Task: estimate the HSE06 result for HfPdCuIn intermetallic [F-43m, cubic] (remark: doubtful: it includes the strain energy of another functional's geometry).
Answer: formation energy -0.57 eV/atom

Q: What does PBEsol+D3(BJ) give for the sodium copper sulfide NaCuS [F-43m, cubic]?
A: The formation energy is -0.48 eV/atom.

Task: estimate the r2SCAN+D3(BJ)-ATM result for Cs2PdS2 [Immm].
Answer: formation energy -1.13 eV/atom

Q: What does r²SCAN give for La3P2Se [Immm, orthorhombic]?
A: The formation energy is -2.04 eV/atom.

Q: What does rev-vdW-DF2 give for Al2SSe2 [I4_1md, tetragonal]?
A: The formation energy is -0.93 eV/atom.

Task: estimate the PET-OMat-S+D3(BJ) (machine-learned potential) result for Li2AcBSe2S2 [Fmm2, orthorhombic].
Answer: formation energy -1.32 eV/atom

Task: estimate the GGA-PBEsol result for K3F2Br [Immm, orthorhombic].
Answer: formation energy -2.41 eV/atom

Q: What does GGA-PBEsol give for MgTiO3 [Cmcm]?
A: The formation energy is -2.92 eV/atom.
Experiment gives MgTiO3 (R-3) a formation enthalpy of -1570 kJ/mol (298 K, Kubaschewski's thermochemical tables).

Task: estimate the rSCAN result for AgIn3As2S2 [P-4m2].
Answer: formation energy -0.47 eV/atom

Task: estimate the SCAN result for Sc3NiAl5 intermetallic [P-62m, hexagonal].
Answer: formation energy -0.62 eV/atom

Task: estimate the GGA-PBEsol result for Ga3B2As4Sb [R3m].
Answer: formation energy 0.01 eV/atom

Q: What does LDA give for the barium copper platinum germanide Ba2CuPtGe6 [Amm2, orthorhombic]?
A: The formation energy is -0.56 eV/atom.